DFT results

DFT (LDA) predicts that tetragonal Cs2AlH5 [P4/mmm] has a volume of 17.7 Å³ per atom.
HISS predicts that the (010) surface plane of orthorhombic NbPtSi [Pnma] (t_film = 7.6 Å) has a density of states within about 0.2 eV of the Fermi level of 0.568 states/eV per atom.
mTASK gives Cd_Zr in orthorhombic ZrO2 [Pca21] (x_Cd = 12.5%) a net spin moment of the cell of 2 μB and a largest spin moment on one atom of 0.474 μB.
DFT (LDA) predicts that the (010) surface plane of monoclinic Sr3Cd2P4 [C2/m] (t_film = 8.6 Å) has a calculated band gap of 0.21 eV.
hybrid DFT (HSE06) predicts that the (100) surface plane of tetragonal BeCN2 [I-4m2] (t_film = 5.9 Å) has a calculated smallest direct gap of 5.581 eV.
PET-OMat-S (machine-learned potential) gives monoclinic Li3Tl2Br5 [C2/m] a bulk modulus of 16 GPa.
hybrid DFT (HSE06) predicts that Vac_Cu[0] (site 1 of 7) in orthorhombic Cu14ZnGe [Amm2] (48-atom cell, chemical potentials of the pure elements) (remark: doubtful: it includes the strain energy of another functional's geometry) has a defect formation energy of 1.13 eV.
DFT (r2SCAN) predicts that Si_C in a sheet of Nb2CSe2 (substitution level 1/9) (remark: doubtful) has a work function of 5.21 eV.
hybrid DFT (HSE06) predicts that the (010) surface plane of orthorhombic AgCoF4 [Cmmm] (t_film = 7.2 Å) (remark: not the ground state) has a largest spin moment on one atom of 3.266 μB.
DFT (r2SCAN) gives the (11-20) surface of CsPdO6I [P312] (7.7 Å film) an ionization potential of 6.16 eV.
AM05 predicts that monoclinic Mg2PtAg3 [P2/m] has a calculated band gap of 0.00 eV.
r2SCAN-L predicts that hexagonal C40 TiSi2 has a density of states within about 0.4 eV of the Fermi level of 0.415 states/eV per atom.
DFT (r2SCAN) predicts that the (100) surface plane of tetragonal BaRuIrAs2 [I-4m2] (t_film = 4.1 Å) has a mean distance to the nearest neighbour of 2.552 Å, a distance between the film's outermost nuclei of 4.153 Å and a shortest distance between two atoms of 2.351 Å.
HISS gives an isolated sheet of monoclinic W3Mo2S10 [Cm] (2 ML) (remark: doubtful) an ionization potential of 5.98 eV.
DFT (r2SCAN) gives a (010) film of MnB4 (about 11 Å thick) (remark: doubtful) a density of states within about 0.2 eV of the Fermi level of 0.181 states/eV per atom.
DFT (PBEsol) predicts that Co2PdAl3 [P4/mmm] has a density of states within about 0.2 eV of the Fermi level of 0.371 states/eV per atom, a shear modulus (Hill average) of 96.26 GPa, a Young's modulus (Hill average) of 246.0 GPa, an elastic constant C11 of 326.6 GPa, an elastic constant C12 of 85.76 GPa and an elastic constant C13 of 150.5 GPa.
vdW-DF3-opt1 gives the (001) surface plane of triclinic InSeO3F [P-1] (t_film = 19.6 Å) (remark: doubtful: it includes the strain energy of another functional's geometry) a surface energy of 0.43 J/m².
DFT (r2SCAN) predicts that tetragonal MgTaRh2 [P4/mmm] has a density of states within about 0.4 eV of the Fermi level of 0.738 states/eV per atom.
DFT (r2SCAN) gives Ag_Sr in scheelite-type SrMoO4 (substitution level 1/4) a lattice constant a of 5.389 Å, a lattice constant c of 11.75 Å, a mean distance from the doped site to its 8 nearest neighbours of 2.547 Å and a change in volume per atom of -2.833 %.
DFT (PBEsol) gives orthorhombic V3Pd4 [Cmmm] a density of states within about 0.4 eV of the Fermi level of 0.888 states/eV per atom.
LDA+U predicts that monoclinic MnZnF4 [P21/c] (remark: not the ground state) has a net moment of 0.83 μB per atom.
hybrid DFT (HSE06) predicts that a (11-20) surface slab of LaY4Al2 (ca. 8 Å thick, in the ordered crystal's own setting, outermost Al sites occupied by In) has a calculated band gap of 0.00 eV.
DFT (r2SCAN) predicts that the (001) surface plane of monoclinic PdNiSn [P21/m] (t_film = 12.4 Å) has a mean distance to the nearest neighbour of 2.607 Å, a distance between the film's outermost nuclei of 10.18 Å and a shortest distance between two atoms of 2.541 Å.
DFT (r2SCAN) gives Cu substituting for Pd (next to 3 Co and 9 Pd) in Co2PdNi [P3m1] (12.5% Cu) a spin polarisation near the Fermi level of -65.07 %, a net spin moment of the cell of 36.39 μB and a largest spin moment on one atom of 2.045 μB.
Experiment gives Mg2Mo3O8 (P63mc) a = 5.763, c = 9.877 Å (293 K, diffraction). DFT (r2SCAN) predicts that majindeite (Mg2Mo3O8) (remark: doubtful: a label or description may not fit the structure that was computed) has a lattice constant a of 5.753 Å and a lattice constant c of 10.34 Å.
r2SCANh predicts that Cu3AgHg2Si2S8 [P1] has a calculated band gap of 1.46 eV.
hybrid DFT (HSE06) predicts that monoclinic Sr4Zn2SbP3 [Cm] has an energy of mixing from Sr2ZnSb2 and Sr2ZnP2 in the Ibam structure of 25.39 meV/atom.
DFT (r2SCAN) predicts that V substituting for Al in B2 PdAl [Pm-3m] (1 in 16) has a density of states within about 0.4 eV of the Fermi level of 0.373 states/eV per atom, a spin polarisation near the Fermi level of 14.50 %, a net spin moment of the cell of 3.391 μB and a largest spin moment on one atom of 2.553 μB.
vdW-DF-cx predicts that the (11-20) surface plane of rhombohedral MgZnSSe [R3m] (t_film = 6.0 Å) has an electron affinity of 3.11 eV.
DFT (r2SCAN) predicts that Vac_Te[0] (next to 6 Sb) in a sheet of GeSb2Te4 (28-atom supercell) (remark: doubtful) has a work function of 4.95 eV.
DFT (r2SCAN) predicts that the (101) surface plane of tetragonal Ir3Ge [I4/mcm] (t_film = 4.4 Å) has a surface energy of 2.01 J/m².
PBEsol+SOC gives Ta substituting for Mo in alpha-MoB2 [P6/mmm] (1 in 8) a density of states within about 0.4 eV of the Fermi level of 0.474 states/eV per atom.